First-principles data

We ran GGA-PBE on WMoRu6 in P-6m2 and found that its volume is 14.3 Å³ per atom.
We ran r²SCAN on ordered PbSnTe0.5S0.5Se in P4/mmm (superlattice period 3 + 3) and found that its volume is 29.2 Å³ per atom.
We ran GFN1-xTB (tight binding) on ordered MoS1.5Se0.5 in P3m1 (remark: doubtful: it relaxed to a cell whose proportions differ from the given one's by over 8%) and found that its volume is 18.5 Å³ per atom.
When the zinc tin oxide ZnSnO2 in P4/nmm (superlattice period 2 + 2) is calculated with PBE+D3(BJ), the volume is 14.8 Å³ per atom.
We ran CHGNet 0.3.0+D3(BJ) (machine-learned potential) on ordered WS0.5Se1.5 in P3m1 and found that its volume is 19.4 Å³ per atom.
When intermetallic Cu2In5Sn in P4mm is calculated with r²SCAN, the volume is 22.0 Å³ per atom.
When ordered Hf0.5Zr0.5NbSe4 in P2/m is calculated with rev-vdW-DF2, the volume is 23.0 Å³ per atom.
When Ni1 Pd1 Se2 Te2 in P2/m (superlattice period 1 + 1) is calculated with GGA-PBEsol, the volume is 20.9 Å³ per atom.
When ordered Cs0.25K0.25Na0.5Au in Pmmm (superlattice period 1 + 1) is calculated with GGA-PBEsol, the volume is 25.8 Å³ per atom.
We ran PET-OMAD-S (machine-learned potential) on Zr2TaNbN4 in Cm (1 + 1 superlattice) and found that its volume is 11.0 Å³ per atom.
We ran revPBE on Sn in P6/mmm and found that its volume is 28.8 Å³ per atom. In experiments on Sn (I41/amd), the volume is 27.06 Å³/atom (298 K, diffraction).
When the tantalum niobium carbide TaNb5C6 in P-62m is calculated with SevenNet-0 (machine-learned potential), the volume is 11.4 Å³ per atom.
We ran MACE-MPA-0 (machine-learned potential) on copper aluminum dioxide in P3m1 and found that its volume is 11.7 Å³ per atom. In the lab, CuAlO2 (R-3m) shows a volume of 10.04 Å³/atom (diffraction).
When ordered InAl0.5Ga0.5AsBi in Pmm2 (superlattice period 2 + 2) is calculated with GGA-PBEsol, the volume is 29.8 Å³ per atom.
When CuAu-ordered GaInP2 in P-4m2 is calculated with MS2, the volume is 23.1 Å³ per atom.
When PtRuNi2Si2Ge2 in Pm (1 + 1 superlattice) is calculated with PET-OMat-S (machine-learned potential), the volume is 14.2 Å³ per atom.
We ran LDA on ordered W0.5Mo0.5Se0.5S0.5Te in P3m1 (superlattice period 1 + 1) and found that its volume is 20.9 Å³ per atom.
We ran GGA-PBEsol on ordered LiTa0.5Nb0.5O3 in R3 (superlattice period 1 + 1) and found that its volume is 10.5 Å³ per atom.
We ran GGA-PBEsol on ordered NiPtGe0.5Si1.5 in Pm (superlattice period 2 + 2) and found that its volume is 13.7 Å³ per atom.
When Ge1 Si1 W1 in I4mm is calculated with SevenNet-l3i5 (machine-learned potential), the volume is 14.5 Å³ per atom.
We ran GGA-PBEsol on ordered Ga0.5Al0.5N in P3m1 and found that its volume is 10.9 Å³ per atom.
When the scandium indium gallium oxide ScInGa2O6 in P-6m2 (superlattice period 2 + 2) is calculated with MACE-MPA-0 (machine-learned potential), the volume is 11.7 Å³ per atom.
When the rubidium gold telluride RbAuTe in Pmma is calculated with GGA-PBEsol, the volume is 35.5 Å³ per atom. Experimentally, it has a volume of 36.20 Å³/atom (diffraction).
When ordered Zr0.5Ti0.5Si in Pmn2_1 is calculated with PET-OMat-S (machine-learned potential), the volume is 16.4 Å³ per atom.